Calculated properties

Crystal & Symmetry & System & Functional & Remark & Result & experimental value \\
\hline
Cu2Pt3Rh2 & R3m & - & rMS-RPBEl & - & density of states within about 0.2 eV of the Fermi level 1.226 states/eV per atom & - \\
germanium selenide & P63/mmc & +1.2% biaxial strain in the (10-10) plane & r²SCAN & - & theoretical band gap 0.0 eV & unstrained GeSe (Pnma): band gap = 1.0 eV (single crystal, optical absorption) \\
Cu2NiSn & P4/mmm & -4.5% uniaxial strain along [110], other dimensions held & CHGNet 0.3.0 (machine-learned potential) & - & energy relative to the unstrained cell 21.50 meV/atom; uniaxial stress, positive in tension -12.51 GPa & - \\
NaCl-type yttrium monoselenide & - & at 3 GPa & r²SCAN & without LO-TO splitting & highest zone-center phonon frequency 220 cm⁻¹ & - \\
Pb7S3SeTe3 & R3m & - & GGA-PBEsol & - & volume 29 Å³ per atom & - \\
AuNa3S2 & R32 & on the lattice of Ag3AuS2 & HSE & doubtful: a control may not isolate what it is meant to, or may not be quite as described & mean electron effective mass 0.59 electron masses & - \\
ordered W0.5Mo0.5Pd2 & P4/mmm & - & r²SCAN & - & lattice constant a 2.752 Å; lattice constant c 11.93 Å; density 12.97 g/cm³; mean distance to the nearest neighbour 2.745 Å; shortest distance from Mo to its first shell of neighbours 2.744 Å; longest distance from Mo to its first shell of neighbours 2.752 Å & - \\
vacancy-ordered double perovskite rubidium hexachloroplatinate & Fm-3m & +0.5% biaxial strain in the (001) plane & r²SCAN & - & theoretical smallest direct gap 2.143 eV & - \\
Nb2BaCu2O7 & I4/mmm & - & MACE-MPA-0 (machine-learned potential) & without LO-TO splitting & highest zone-center phonon frequency 536 cm⁻¹ & - \\
PdPtCo2 & Pmmm & - & DFT-LDA & - & density of states within about 0.2 eV of the Fermi level 1.196 states/eV per atom; mean Fermi velocity 3.084 10⁵ m/s; spin polarisation near the Fermi level -67.56 %; largest spin moment on one atom 1.786 μB; magnetocrystalline anisotropy (positive for an easy axis) 0.411 meV/atom; magnetocrystalline anisotropy per volume (positive for an easy axis) 5.141 MJ/m³ & - \\
NiLaGe & P63/mmc & - & MACE-MPA-0 (machine-learned potential) & - & formation energy -0.7 eV per atom & - \\
GaAl2Ru6B6 & C2/m & - & r²SCAN & - & density of states within about 0.4 eV of the Fermi level 0.304 states/eV per atom & - \\